How well do first-principles methods describe Yb(OH)2Cl (P21/m)?

### Volume
| source | value | notes |
|---|---|---|
| MACE-MPA-0 (machine-learned potential) | 12.9 Å³/atom | calculated |
| r2SCAN+rVV10 | 11.3 Å³/atom | calculated |
| DFT (r2SCAN) | 11.66 Å³/atom | calculated |
| DFT-PBEsol | 11.34 Å³/atom | calculated |
| lab | 11.44 Å³/atom | 141 K, diffraction |